Simulation summary

rev-vdW-DF2 predicts that GeBiSb3Te7 [P3m1] has a lattice constant a of 4.325 Å, a lattice constant c of 23.76 Å, a density of 6.645 g/cm³ and a mean distance to the nearest neighbour of 3.043 Å. GGA-PBE predicts that LaNi2SnSi [I4mm] has a density of states within about 0.2 eV of the Fermi level of 0.778 states/eV per atom. PET-OMat-S (machine-learned potential) predicts that PdAu2In3 [R3m] (at 8 GPa) has a volume of 21 Å³/atom. r²SCAN gives In4Al2As3Sb3 [C2] a mean distance from the Al site to its 4 nearest neighbours of 2.579 Å. LDA predicts that WMoS2Se2 [Cm] (uniaxially strained by -0.8% along [010]) has a computed band gap of 0.7 eV. In the lab, WMoS2Se2 (alloy, P63/mmc) shows an optical gap of 1.74 eV (nanostructure, UV-Vis absorbance). GGA-PBE gives Ni20Ga3B6 [Fm-3m] a formation energy of -0.3 eV/atom. r2SCAN+rVV10 predicts that Cs2AgTiF6 [Fm-3m] has a computed band gap of 0.0 eV. LDA predicts that zinc blende SiGe has an energy relative to the I-4m2 structure of -279.8 meV/atom. r²SCAN predicts that a sheet of MnFeP2Se6 has a work function of 5.1 eV. GGA-PBEsol predicts that HfZrGe2O8 [Pmm2] (remark: doubtful) has a hole mass (harmonic mean over directions) of 1.026 m_e. LDA gives a two-dimensional crystal of Hf2Te2P (cell parameters taken from Ti2Te2P) a density of states within about 0.2 eV of the Fermi level of 0.437 states/eV per atom. HSE predicts that a two-dimensional crystal of CdZnCl4 has a computed band gap of 5.7 eV.